{"formula": "Ta-Mn-Pd compound TaMnPd₆", "sg": "P4/mmm", "case": "pressurized to 10 GPa", "xc": "SevenNet-l3i5 (machine-learned potential)", "shear modulus (Hill average) [GPa]": 79.36, "Young's modulus (Hill average) [GPa]": 211.2, "elastic constant C11 [GPa]": 282.9, "elastic constant C12 [GPa]": 164.1, "elastic constant C13 [GPa]": 171.0, "elastic constant C33 [GPa]": 295.3}
{"formula": "francium potassium mercury antimonide FrK₂Hg₃Sb₂", "sg": "R3̄m", "xc": "PET-MAD-S 1.6 (machine-learned potential)", "remark": "without LO-TO splitting", "highest zone-center phonon [cm⁻¹]": 132}
{"formula": "In₄NPAs₂", "sg": "P3m1", "case": "pressurized to 1 GPa", "xc": "r2SCAN meta-GGA", "lattice constant a [Å]": 4.067, "lattice constant c [Å]": 13.42, "density [g/cm³]": 5.651, "mean distance to the nearest neighbour [Å]": 2.429, "shortest distance from P to its first shell of neighbours [Å]": 2.515, "longest distance from P to its first shell of neighbours [Å]": 2.542}
{"formula": "Ru", "case": "under +2.25% shear between [11̄00] and [0001]", "xc": "SCAN", "density of states within about 0.2 eV of the Fermi level [states/eV per atom]": 0.762, "mean Fermi velocity [10⁵ m/s]": 6.768}
{"formula": "indium selenide InSe", "sg": "C2/m", "case": "ε_biax = -0.5% in the (100) plane", "experiment": "unstrained InSe (3-layer polytype, R3m): hole mass 0.73 m_e (in the basal plane, photoluminescence of acceptor levels)", "xc": "optPBE-vdW", "hole mass (harmonic mean over directions) [m_e]": 0.297, "energy relative to the unstrained cell [meV/atom]": 0.215, "mean in-plane stress, positive in tension [GPa]": -0.216}
{"formula": "BaCu3O4", "sg": "Cmmm", "case": "-2.25% uniaxial strain along [100]", "xc": "HSE06 hybrid DFT", "remark": "doubtful: the result may owe much to the strain of another method's geometry", "computed band gap [eV]": 2.29}
{"formula": "BaSrNH", "sg": "Cm", "case": "+2% biaxial strain in (010), no Poisson relaxation", "xc": "r2SCAN meta-GGA", "mean distance to the nearest neighbour [Å]": 2.669, "shortest distance from N to its first shell of neighbours [Å]": 2.585, "longest distance from N to its first shell of neighbours [Å]": 2.826}
{"formula": "Si₃GeC₄", "sg": "Cm", "case": "ordered Cm structure with 42% unlike-atom pairs", "xc": "GFN1-xTB (tight binding)", "volume [Å³ per atom]": 11.5}
{"formula": "SnPtSSe3", "sg": "Pm", "xc": "optB88-vdW", "remark": "doubtful: it includes the strain energy of another functional's geometry", "formation energy [eV per atom]": -0.40}
{"formula": "Li₂TlICl₂", "sg": "I4̄2m", "xc": "rMS-RPBEl", "hole mass (harmonic mean over directions) [m_e]": 1.364}
{"formula": "MoClI3", "sg": "P63mc", "case": "on the lattice of HfClI3", "xc": "DFT-LDA", "magnetic moment [μB per atom]": 0.40}
{"formula": "VAu", "sg": "P4/mmm", "case": "+1.5% uniaxial strain along [001]", "xc": "AM05", "computed band gap [eV]": 0.00}
{"formula": "GeSi₁₂C", "sg": "R3m", "case": "ε_biax = +1.5% in the (0001) plane", "xc": "r2SCAN meta-GGA", "lattice constant a [Å]": 3.821, "lattice constant c [Å]": 64.36, "density [g/cm³]": 2.582, "mean distance to the nearest neighbour [Å]": 2.279, "shortest distance from Si to its first shell of neighbours [Å]": 1.909, "longest distance from Si to its first shell of neighbours [Å]": 2.399}
{"formula": "lanthanum indium sulfide LaInS₂", "sg": "R3̄m", "xc": "DFT (PBEsol)", "lowest optical phonon at the zone centre (negative if imaginary) [cm⁻¹]": 53.30}
{"formula": "gallium aluminum arsenide Ga₂AlAs₃", "sg": "I4̄m2", "xc": "HSE06@PBE", "computed band gap [eV]": 1.63}
{"formula": "Pt-Co-Ni-Cu compound Pt₄CoNiCu₈", "sg": "P2/m", "xc": "SOGGA", "density of states within about 0.4 eV of the Fermi level [states/eV per atom]": 0.625, "spin polarisation near the Fermi level [%]": -35.27, "largest spin moment on one atom [μB]": 1.682}